At the AIREBO (force field) level, a 2D form of carbon (-0.5% uniaxial strain in its plane, at right angles to a shortest lattice vector) (remark: without LO-TO splitting) shows a highest Γ-point phonon frequency of 1805 cm^-1.
At the PET-OMat-S (machine-learned potential) level, La2PdNiSi4 (Amm2, orthorhombic) (remark: without LO-TO splitting) shows a highest Γ-point phonon frequency of 392 cm^-1.
According to PBE+D3(BJ), SiSSe (P3m1, trigonal) (remark: without LO-TO splitting) has a highest Γ-point phonon frequency of 516 cm^-1.
According to MACE-MPA-0+D3(BJ) (machine-learned potential), InAl2As3 (C222) (remark: without LO-TO splitting) has a highest Γ-point phonon frequency of 350 cm^-1.
At the rev-vdW-DF2 level, AsTe (Fm-3m) (+0.5% biaxial strain in the (001) plane) (remark: without LO-TO splitting) shows a highest Γ-point phonon frequency of 132 cm^-1.
According to PBEsol, yttrium phosphide (Fm-3m, cubic) (remark: without LO-TO splitting) has a highest Γ-point phonon frequency of 257 cm^-1.
According to MACE-MPA-0 (machine-learned potential), Li2ScTaCo4 (R-3m, rhombohedral) (remark: without LO-TO splitting) has a highest Γ-point phonon frequency of 471 cm^-1.
According to EAM (force field), Al2Cu (I4/mmm, tetragonal) (at 3 GPa) (remark: without LO-TO splitting) has a highest Γ-point phonon frequency of 329 cm^-1.
At the rVV10 level, Sn3PtS8 (P-3m1) (remark: without LO-TO splitting) shows a highest Γ-point phonon frequency of 336 cm^-1.
According to PBEsol, Sn3PtS7Se (R3m) (+0.5% uniaxial strain along [0001]) (remark: without LO-TO splitting) has a highest Γ-point phonon frequency of 335 cm^-1.
According to PBE, CaCdF4 (R-3m) (remark: without LO-TO splitting) has a highest Γ-point phonon frequency of 323 cm^-1.
At the MACE-MPA-0 (machine-learned potential) level, Zr2GeSiS8 (Pmmm) (remark: without LO-TO splitting) shows a highest Γ-point phonon frequency of 390 cm^-1.
At the PET-OMAD-S (machine-learned potential) level, IrRh (P4/mmm, tetragonal) (-2.25% biaxial strain in the (001) plane, other dimensions held) (remark: without LO-TO splitting) shows a highest Γ-point phonon frequency of 236 cm^-1.
As measured, SiC (3-layer polytype, F-43m) has a highest zone-centre phonon of 795 cm⁻¹ (Raman). According to LDA, SiC (P-6m2) (remark: without LO-TO splitting) has a highest Γ-point phonon frequency of 1025 cm^-1.
At the MACE-MPA-0 (machine-learned potential) level, GaInY2N4 (P2/m, monoclinic) (remark: without LO-TO splitting) shows a highest Γ-point phonon frequency of 543 cm^-1.
At the PBE+D3(BJ) level, PbF4 (I4/mmm) (on the lattice of SnF4) (remark: without LO-TO splitting) shows a highest Γ-point phonon frequency of 616 cm^-1.
In experiments on GaN (F-43m), the highest zone-centre phonon is 552 cm⁻¹. At the SevenNet-l3i5+D3(BJ) (machine-learned potential) level, zinc-blende GaN (F-43m) (remark: without LO-TO splitting) shows a highest Γ-point phonon frequency of 529 cm^-1.
At the PET-MAD-S 1.6+D3(BJ) (machine-learned potential) level, LuScInN3 (Imm2, orthorhombic) (remark: without LO-TO splitting) shows a highest Γ-point phonon frequency of 560 cm^-1.
At the PBE+D3 level, ordered Cd0.5Zn0.5Se (P3m1, trigonal) (remark: without LO-TO splitting) shows a highest Γ-point phonon frequency of 214 cm^-1.
At the Stillinger-Weber (force field) level, HgZnSeTe (R3m) (-3% biaxial strain in the (10-10) plane, other dimensions held) (remark: without LO-TO splitting) shows a highest Γ-point phonon frequency of 324 cm^-1.
At the PBEsol level, BST50 (Cm, monoclinic) (remark: without LO-TO splitting) shows a highest Γ-point phonon frequency of 735 cm^-1.
According to PET-OMat-S+D3(BJ) (machine-learned potential), Li8SnO6 (R-3) (remark: without LO-TO splitting) has a highest Γ-point phonon frequency of 665 cm^-1.
At the PBE level, TaRu2Al (P4/mmm, tetragonal) (remark: without LO-TO splitting) shows a highest Γ-point phonon frequency of 352 cm^-1.
Experiment gives CuInO2 (R-3m) a highest zone-centre phonon of 678 cm⁻¹ (3-layer polytype, powder, Raman). At the PET-OMat-S (machine-learned potential) level, delafossite copper indium oxide (remark: without LO-TO splitting) shows a highest Γ-point phonon frequency of 626 cm^-1.